GeBiSbTe₄, freestanding sheet, in-plane uniaxial ε = +2%, ⊥ shortest lattice translation
functional: HSE
calculated bandgap: 0.5 eV

Zn₂SnSiO₆ (#146), under biaxial strain of +2.4% in the (0001) plane
functional: GGA-PBE
calculated bandgap: 1.8 eV

LuAgS2 (I41/amd), -0.8% biaxial strain in the (100) plane
functional: HSE06@PBE
calculated bandgap: 1.8 eV

CdAs (#225)
functional: optB86b-vdW
calculated bandgap: 0.0 eV

half-Heusler YPtBi, ε_[111] = +1%, uniaxial
functional: optB88-vdW
calculated bandgap: 0.0 eV

Zn2STe (R3m)
functional: HSE06@PBE
calculated bandgap: 1.0 eV
measured: ZnS0.5Te0.5 (alloy): band gap 2.36 eV

PbSiO3 (Pm-3m)
functional: WC
calculated bandgap: 1.3 eV

As₂S₃ (#12)
functional: HSE
calculated bandgap: 1.4 eV
measured: As2S3 (amorphous): optical gap 2.35 eV

NbReSSe3 (P3m1)
functional: r²SCAN
calculated bandgap: 0.0 eV

ZnCl₂ (#137)
functional: PBE0
calculated bandgap: 6.1 eV

InS, sheet
functional: HSE
calculated bandgap: 2.6 eV

Ge₇Si₅ (#8)
functional: HSE06@PBE
calculated bandgap: 0.7 eV

GeSi₂O₆ (#5), [100] axis strained by +2.4%, remaining dimensions unchanged
functional: HSE03
calculated bandgap: 6.3 eV

Mn2BiI (P3m1)
functional: HSE
calculated bandgap: 1.2 eV

CrFeHgZn (P4mm), at 2 GPa
functional: GGA-PBE
remark: not the ground state
calculated bandgap: 0.0 eV

Al₃InP₄ (#215), ε_[001] = -1%, uniaxial
functional: GGA-PBEsol
calculated bandgap: 1.6 eV

Ag₃Au₂InSn₂ (#6), ε_[001] = -0.8%, uniaxial
functional: WC
calculated bandgap: 0.0 eV

AlB₇N₈ (#187), P = 3 GPa
functional: DFT-LDA
calculated bandgap: 1.9 eV

NbWSi4 (Amm2), +2.25% biaxial strain in the (010) plane
functional: GGA-PBEsol
calculated bandgap: 0.0 eV

ZnSnO₃ (#161), under biaxial strain of -3.6% in the (0001) plane
functional: PBE0@PBE
calculated bandgap: 3.7 eV
measured: unstrained ZnSnO3 (R3c): band gap 3.4 eV

hcp Lu
functional: SCAN
calculated bandgap: 0.0 eV
measured: band gap 0 eV (a metal, no gap)

GeSiO₄ (#82)
functional: WC
calculated bandgap: 4.5 eV

ZrSiC2 (R3m), +0.8% uniaxial strain along [0001]
functional: rSCAN
calculated bandgap: 1.2 eV

Bi₂Sb₂Se₃Te₃ (#8)
functional: HSE03
remark: doubtful: the step to a band edge, which was taken from another method's bands, may not hold here
calculated bandgap: 0.2 eV

ZnSiO₃ (#72), C2/c symmetry prior to optimization
functional: HSE06@PBE
calculated bandgap: 5.4 eV

HfZrSnSe₆ (#156)
functional: GGA-PBE
calculated bandgap: 0.2 eV

Ba₂MnMoO₆ (#139)
functional: HSE
remark: not the ground state; doubtful: the step to a band edge, which was taken from another method's bands, may not hold here
calculated bandgap: 1.4 eV

W₂STe₃ (#156)
functional: rev-vdW-DF2
calculated bandgap: 0.4 eV

TiSiC₂ (#156), under biaxial strain of -1% in the (0001) plane
functional: HSE
calculated bandgap: 1.8 eV

Al2NP (P3m1), +1.5% biaxial strain in the (0001) plane
functional: GGA-PBEsol
calculated bandgap: 0.0 eV

cubic perovskite BaZrO₃
functional: HSE06@PBE
calculated bandgap: 5.1 eV
measured: band gap 4.93 eV (powder, diffuse reflectance)

Nb4CN3 (P-3m1), -2.4% biaxial strain in the (11-20) plane
functional: r²SCAN
calculated bandgap: 0.0 eV